We ran spline MEAM (force field) on Si-III (uniaxial strain ε = +3% along [110]) and found that its E(ε) − E(0) is 8.098 meV/atom and its uniaxial stress σ (positive in tension) is 4.482 GPa. When monoclinic PtWS4 (C2/m, no. 12) is calculated with rev-vdW-DF2, the ΔE_f is -0.43 eV/atom. We ran r²SCAN on rhombohedral BaGe7P12 (R-3, no. 148) (biaxial ε_∥ = +2%, (0001) plane) and found that its a is 12.97 angstrom, its c is 9.248 angstrom, its mass per unit volume is 3.760 g/cc, its average nearest-neighbour interatomic distance is 2.318 angstrom, its smallest first-neighbour distance of germanium is 2.320 angstrom and its largest Ge–ligand distance in the first coordination shell is 2.583 angstrom. In experiments on unstrained BaGe7P12 (R-3), a = 12.631 Å (powder X-ray diffraction). We ran PBEsol on tetragonal Mg2CdHgTe4 (I-4, no. 82) (biaxial ε_∥ = -3%, (001) plane) and found that its electron effective mass is 0.11 m_0.